DFT results

Calculations on Fe2YZn in R3m with DFT-r2SCAN yield a density of states within about 0.2 eV of the Fermi level of 0.646 states/eV per atom, a mean Fermi velocity of 2.984 10⁵ m/s, a spin polarisation near the Fermi level of -35.50 % and a largest spin moment on one atom of 2.618 μB.
Calculations on In5GaAsPSb4 in Cm (-0.5% uniaxial strain along [100]) with DFT (LDA) yield an energy relative to the unstrained cell of 0.119 meV/atom and a uniaxial stress, positive in tension of -0.253 GPa.
Calculations on CMg5 in R-3m with rVV10 (remark: without LO-TO splitting) yield a top optical phonon of 515 cm-1.
Experimentally, Pt3Pb (Pm-3m) has a volume of 16.71 Å³/atom (diffraction). Calculations on L12 Pt3Pb in Pm-3m with DFT-r2SCAN yield a volume of 17.1 Å³/atom.